DFT results

ordered InP0.25As0.75 [P-43m, No. 215], +0.8% uniaxial strain along [111] by HSE06 hybrid DFT -> calculated energy band gap 0.4 eV
TiNbN2 [P4/mmm, No. 123], -0.75% biaxial strain in the (001) plane by PET-MAD-S 1.6 (machine-learned potential) -> volume 10 Å³ per atom
Ag2CuSn [Pmn21] by TPSS -> density of states N(E) averaged over approximately EF ± 0.2 eV 0.252 states/eV per atom
MnNiP [P-62m], +3% biaxial strain in the (0001) plane by DFT-LDA -> magnetic moment per atom 0.7 μB per atom
V4Zn5 [I4/mmm, No. 139] by DFT (PBEsol) -> calculated energy band gap 0.0 eV
Nb3MoCo12 [P4/mmm, No. 123] by PET-OMat-S (machine-learned potential) -> volume 12 Å³ per atom
SnSiGe2 [P-4m2], +2% biaxial strain in the (001) plane by DFT (PBE) -> volume 26 Å³ per atom
NbWSe3S, 2D slab, +0.8% biaxial strain in its plane by DFT (PBEsol) -> avg. NN distance rNN 2.484 angstrom, separation of the outermost nuclei along the surface normal 3.378 angstrom, minimum distance from S to its nearest neighbors 2.408 angstrom, longest S–X distance (X = first-shell neighbor) 2.456 angstrom
MnCr2TiO6 [R3, No. 146] by DFT (PBEsol) -> volume 10 Å³ per atom
high-temperature tetragonal NbPO5, +2.25% shear strain between [001] and [100] by r2SCAN+rVV10 -> calculated energy band gap 3.7 eV
Ru2P [Pnma], +1% biaxial strain in the (001) plane by DFT (PBEsol) -> volume 13 Å³ per atom [experiment: unstrained Ru2P (Pnma): volume = 13.09 Å³/atom (diffraction)]
Heusler FeCo2Si, +1% biaxial strain in the (001) plane, other dimensions held by DFT (PBE) -> magnetic moment per atom 1.4 μB per atom [experiment: unstrained FeCo2Si (L2_1 Heusler, Fm-3m): saturation moment per atom = 1.5 μB]
Mn2Ag2F7 [Imma] by PBE+U -> magnetic moment per atom 0.8 μB per atom
LaY3O6 [Cm, No. 8], -0.8% uniaxial strain along [001] by DFT-LDA -> directionally averaged hole effective mass (harmonic mean) 0.979 m0
ordered NaBr0.75Cl0.25 [Pm-3m, No. 221] by rev-vdW-DF2 -> electron effective mass m* 0.33 m0
ordered NiSi0.25Ge0.75 [Pm, No. 6], +1% biaxial strain in the (001) plane by MACE-MPA-0 (machine-learned potential) -> volume 13 Å³ per atom
HfTa2NbC4 [Cm, No. 8] by r2SCAN+rVV10 (remark: doubtful: it includes the strain energy of another functional's geometry) -> enthalpy of formation -0.8 eV/atom
Ti3Pt3GeSi2 [P-6] by TPSS (remark: doubtful: it includes the strain energy of another functional's geometry) -> enthalpy of formation -0.9 eV/atom
CaSO4 [F-43m, No. 216], +2% uniaxial strain along [111] by PBEsol+D3(BJ) -> electron effective mass m* 0.53 m0
tetragonal SrTiO3 [I4/mcm, No. 140] by DFT (PBE) -> one-third of the trace of the high-frequency dielectric tensor 6.303, directionally averaged long-wavelength refractive index 2.510 [experiment: SrTiO3 (Pm-3m): electronic permittivity = 5.8 (powder, infrared reflectivity fit), refractive index = 2.3977 (at 610 nm)]
ordered In0.5Ga0.5As [P3m1, No. 156], -1.5% biaxial strain in the (11-20) plane by DFT (PBE) -> lattice strain perpendicular to the (11-20) planes 1.102 %
Ti4GeC3 [P-43m, No. 215] by MACE-MPA-0 (machine-learned potential) -> volume 15 Å³ per atom
LaHgAl3 [I4mm] by DFT (PBE) -> bulk modulus 71 GPa
HfZr2Nb2N5 [R3m, No. 160], at 4 GPa by r2SCAN+SOC -> density of states N(E) averaged over approximately EF ± 0.2 eV 0.335 states/eV per atom
MnNbAs2 [P-3m1, No. 164], +2% biaxial strain in the (0001) plane by DFT (PBE) (remark: doubtful: it relaxed to a cell whose proportions differ from the given one's by over 8%) -> volume 18 Å³ per atom
cubic SrNbO3 by DFT (PBE) -> volume 13 Å³ per atom [experiment: SrNbO3 (Pnma): volume = 13.07 Å³/atom (diffraction)]
Nb2WTiO8 [Pm, No. 6], +0.8% biaxial strain in the (001) plane by r2SCAN meta-GGA (remark: doubtful) -> strain energy Es 1.031 meV atom⁻¹
2H-CuGaO2 [P63/mmc, No. 194] by HSEsol -> calculated energy band gap 2.2 eV [experiment: CuGaO2 (phase not stated): optical gap = 3.6 eV (direct absorption edge, at F and L points)]
W2Re2S4TeSe3 [Pm, No. 6] by DFT (PBE) -> density of states N(E) averaged over approximately EF ± 0.4 eV 0.391 states/eV per atom
tetragonal AgI [P4/nmm], +3% biaxial strain in the (001) plane by GFN1-xTB (tight binding) (remark: doubtful: it relaxed to a cell whose proportions differ from the given one's by over 8%; without LO-TO splitting) -> top zone-centre optical mode 130 1/cm [experiment: AgI (P63mc): highest zone-centre phonon = 112 cm⁻¹ (nanostructure, Raman scattering)]
CoRhAl2 [P4/mmm, No. 123] by DFT (PBEsol) -> magnetic moment per atom 0.0 μB per atom
KLaHfPbO6 [F-43m, No. 216] by DFT (PBE) (remark: doubtful: it includes the strain energy of another functional's geometry) -> enthalpy of formation -2.3 eV/atom